Q: What does HSE03 give for BaCuAuF₆ [C2]?
A: The lowest optical-branch frequency at the BZ center (negative for an imaginary mode) is 52.06 1/cm.

Task: estimate the rVV10 result for 2H beta-gallium monoselenide (-0.75% uniaxial strain along [1-100]) (remark: without LO-TO splitting).
Answer: highest phonon wavenumber at q = 0 (without LO–TO splitting) 289 1/cm
Experimentally, unstrained GaSe (hexagonal layered (beta), P63/mmc) has a highest zone-centre phonon of 306.4 cm⁻¹ (single crystal, Raman scattering).